Calculated properties

Formula; Symmetry; Functional; Result; measured
Ag4ZnGa2; No. 71; DFT (r2SCAN); "mean Bader charge (Ag) -0.14 e; mean Bader charge (Zn) 0.26 e; mean Bader charge (Ga) 0.14 e"; -
ScF3 (scandium(III) fluoride); No. 191; DFT (r2SCAN); "gap slope with pressure 66.0 meV/GPa; theoretical gap slope with log volume -4.72 eV; theoretical least direct gap slope with log volume -5.31 eV; hydrostatic bulk modulus 71.5 GPa"; ScF3 (Pm-3m): bulk modulus = 61 GPa (290 K, neutron powder diffraction)